Computed values

When In3Ga2P3Sb2 (#22) is calculated with GAM, the V/N is 28.3 Å³/atom.
When AgSnGeSe4 (#5) is calculated with HSE12, the V/N is 30.2 Å³/atom.
We ran PBEsol on Sr2AgGa (#38) and found that its V/N is 30.2 Å³/atom.
We ran PET-OMat-S (machine-learned potential) on FeCo5Ni6 (#71) and found that its V/N is 10.9 Å³/atom.
We ran rVV10 on VPt4S3Se7 (#8) and found that its V/N is 21.1 Å³/atom.
We ran PET-MAD-S 1.6 (machine-learned potential) on HfVTa2Ge2 (#107) and found that its V/N is 17.1 Å³/atom.
We ran r2SCAN on Zn2PSb3 (Cmc21) and found that its V/N is 27.4 Å³/atom.
We ran PBEsol on lead zirconate (#14) and found that its V/N is 14.7 Å³/atom. In the lab, PbZrO3 (Pbam) shows a volume of 14.27 Å³/atom (100 K, diffraction).
We ran PBEsol on La2Rh2Pd (#71) and found that its V/N is 20.9 Å³/atom.
When TaPO5 (P4/nmm) is calculated with MACE-MPA-0 (machine-learned potential), the V/N is 12.2 Å³/atom. Experimentally, TaPO5 (P21/c) has a volume of 14.08 Å³/atom (diffraction).
When ScInGaAl2N5 (#20) is calculated with r2SCAN, the V/N is 12.3 Å³/atom.
When Ti5MnIr6 (P2/m) is calculated with MACE-MPA-0 (machine-learned potential) (remark: not the ground state), the V/N is 14.8 Å³/atom.
When Mg2LaAs2 (P-3m1) is calculated with r2SCAN, the V/N is 24.1 Å³/atom.
We ran PBEsol on B1 strontium sulfide and found that its V/N is 26.7 Å³/atom. In the lab, SrS (Fm-3m) shows a volume of 27.27 Å³/atom (diffraction).
When LaCo (#11) is calculated with BEEF-vdW, the V/N is 22.8 Å³/atom.
We ran r2SCAN on Sr3Au2Sn2 (#12) and found that its V/N is 30.9 Å³/atom.